Calculated properties

1. ZrHf2S6 [R-3, No. 148], (0001) in-plane biaxial strain of +1.5%: PBE0@PBE calculated smallest direct gap 3.208 eV
2. ZrHf2SSe5 [P3m1], +0.5% uniaxial strain along [0001]: r²SCAN calculated smallest direct gap 1.414 eV
3. K2BiAsSnS6 [P3, No. 143], (0001) in-plane biaxial strain of +2%: HSE06@PBE calculated smallest direct gap 2.076 eV
4. TiZrO4 [I-4m2, No. 119], (001) in-plane biaxial strain of +4.5%: GW (G0W0@PBE) calculated smallest direct gap 3.768 eV; vs expt.: unstrained TiZrO4 (alloy, Pbcn): band gap 3.65 eV (diffuse reflectance at room temperature)
5. NbTaLi2O6 [R3, No. 146], (0001) in-plane biaxial strain of +2.4%: GW (G0W0@PBE) calculated smallest direct gap 5.098 eV
6. Bi2Pb2Se5 [P-3m1, No. 164]: GW (G0W0@PBEsol) calculated smallest direct gap 0.580 eV
7. ZrS2 [Pca2_1, No. 29]: HSE calculated smallest direct gap 1.987 eV
8. MgZnO2 [P4mm], +0.75% uniaxial strain along [001]: vdW-DF-cx calculated smallest direct gap 2.966 eV; vs expt.: MgZnO2 (alloy, P63mc): band gap 4.5 eV (film)
9. CsCu2I3 [Cmcm]: PBEsol0 calculated smallest direct gap 3.752 eV
10. Al2GaPAs2 [I-4m2, No. 119], (001) in-plane biaxial strain of +1%: PBE0@PBE calculated smallest direct gap 2.532 eV
11. AlBN2 [P3m1, No. 156], external pressure of 4 GPa: MS2 calculated smallest direct gap 5.606 eV
12. ZnCd2MgO4 [Cm, No. 8], -0.75% axial strain in the [100] direction: GGA-PBEsol calculated smallest direct gap 0.383 eV